Sc3AlO6 in R-3, No. 148 | r2SCANh | mean atomic volume 10.9 Å³/atom
ditantalum silicide (Ta2Si) in Pnma, No. 62 | r2SCAN | mean atomic volume 16.2 Å³/atom
Mg2MnF6 in P4_2/mnm, No. 136 | r2SCAN+rVV10 | mean atomic volume 11.4 Å³/atom
MnFeGa in P63/mmc | r2SCAN | mean atomic volume 13.3 Å³/atom
TlTb5Te4 in I4/m, No. 87 | r2SCAN | mean atomic volume 29.7 Å³/atom
MnGaGe in P4/nmm, No. 129 | r2SCAN | mean atomic volume 16.2 Å³/atom
lanthanum orthophosphate (LaPO4) in P2_1/c, No. 14 | r2SCAN | mean atomic volume 12.8 Å³/atom; vs experiment: volume = 12.74 Å³/atom (diffraction)
Ni2In-type calcium fluoride | r2SCAN | mean atomic volume 12.0 Å³/atom; vs experiment: CaF2 (Fm-3m): volume = 13.59 Å³/atom (diffraction)
S2O5F2 in P-42_1c, No. 114 | r2SCAN+rVV10 | mean atomic volume 13.9 Å³/atom; vs experiment: volume = 14.55 Å³/atom (diffraction)
strontium tungstate (SrWO4) in P4/nbm, No. 125, no spin | r2SCAN | mean atomic volume 14.6 Å³/atom
CaIr6Si4 in P-6m2, No. 187 | r2SCAN | mean atomic volume 14.7 Å³/atom
Zn16Si16Sb31N in C2, No. 5 | HSEsol | mean atomic volume 26.1 Å³/atom